* InGaAs2 in Cm: MACE-MPA-0 (machine-learned potential) average volume per atom 27 Å^3/atom
* La2SSe2 in P-6m2: GGA-PBE lowest q = 0 optical phonon frequency ν_opt (minus sign if imaginary) -54.70 cm⁻¹
* GeBi2Te4, sheet, +2% uniaxial strain along a shortest lattice vector: GGA-PBEsol (remark: doubtful) VBM depth below vacuum 4.7 eV
* Ti₂CN in P4/mmm, +1% equibiaxial strain in (100): PET-OMat-S (machine-learned potential) strain energy E_s 3.227 meV atom⁻¹, direction-averaged in-plane stress σ_ip (positive for tension) 5.205 GPa
* W₃AlC₂ in P6₃/mmc: PET-OMat-S (machine-learned potential) average volume per atom 13 Å^3/atom
* CuO (cupric oxide), two-dimensional crystal: SevenNet-0 (machine-learned potential) (remark: doubtful) lowest q = 0 optical phonon frequency ν_opt (minus sign if imaginary) 219.3 cm⁻¹
* Sb (antimony) in Pm3̄m: LDA (remark: doubtful) electronic density of states near the Fermi level (within about 0.2 eV) 0.487 states/eV per atom
* Ga₃AsSb₂ in I4̄m2, +2.4% [001] uniaxial strain, lateral dimensions fixed: PBEsol0 computed E_g^dir 1.109 eV
* B₂NAs in R3m: MACE-MPA-0 (machine-learned potential) average volume per atom 10 Å^3/atom
* diamond-cubic germanium in Fd3̄m: optB88-vdW average volume per atom 24 Å^3/atom [observed: volume 22.64 Å³/atom (298 K, diffraction)]
* VWO5 in I4mm: r²SCAN crystal density 4.512 g/cm3, mean nearest-neighbor separation 1.817 Å, lattice parameter a 5.095 Å, c-axis length 8.927 Å, ⟨d_NN⟩ (V site, 5-fold coordination) 1.822 Å
* ordered Zn₀.₅Cd₀.₅ in Fd3̄m: GGA-PBEsol electronic density of states near the Fermi level (within about 0.2 eV) 0.359 states/eV per atom, average v_F 15.43 10⁵ m/s
* Ga₃As₂Bi in I4̄m2, constrained to the Ga₃As₂Sb lattice: GGA-PBE elastic modulus C44 35.75 GPa, polycrystalline Poisson's ratio ν (Hill average) 0.286, longitudinal acoustic velocity (polycrystalline average) 4.012 km/s, shear sound speed (polycrystalline) 2.197 km/s, θ_D from the mean sound velocity 247.0 K
* CaSn₂ZnO₄ in P4mm: SevenNet-0 (machine-learned potential) (remark: doubtful: it includes the strain energy of another functional's geometry) enthalpy of formation -1.6 eV/atom
* PbMg₃S₂Se₂ in Cmmm: AM05 (remark: doubtful) electron effective mass 0.20 m0
* Ti₃C₂ MXene in P6₃/mmc: PW91 (remark: doubtful) electronic density of states near the Fermi level (within about 0.2 eV) 0.288 states/eV per atom
* Li₄Rh₂ZnPb in R3m: GGA-PBEsol enthalpy of formation -0.3 eV/atom
* NbPtS₄, two-dimensional crystal, in-plane ε_xx = ε_yy = +1.2%: GGA-PBE strain energy E_s 2.157 meV atom⁻¹, average in-plane stress (tensile positive) 0.912 N/m
* Mg₂CdZn₃Se₆ in P3m1: CHGNet 0.3.0+D3(BJ) (machine-learned potential) average volume per atom 25 Å^3/atom
* face-centered cubic rhodium metal: GGA-PBE electronic density of states near the Fermi level (within about 0.2 eV) 1.363 states/eV per atom, average v_F 5.887 10⁵ m/s, G_Hill 153.9 GPa, polycrystalline Young's modulus (Hill) 385.3 GPa, elastic modulus C11 412.9 GPa, elastic modulus C12 181.2 GPa [observed: shear modulus 153 GPa, Young's modulus 372 GPa (298 K), C11 413 GPa (fcc, 300 K), C12 194 GPa (fcc, 300 K)]
* BaNaAl₈ in Cmmm: PET-OMAD-S (machine-learned potential) average volume per atom 22 Å^3/atom
* ordered Cd₀.₅Zn₀.₅Te in P6₃mc: MACE-MPA-0+D3(BJ) (machine-learned potential) average volume per atom 32 Å^3/atom
* Cd₅HgTe₆ in P3̄m1: GGA-PBEsol average volume per atom 27 Å^3/atom
* ordered Hf₀.₅Zr₀.₅VO₄ in C222: CHGNet 0.3.0 (machine-learned potential) lowest q = 0 optical phonon frequency ν_opt (minus sign if imaginary) -414.2 cm⁻¹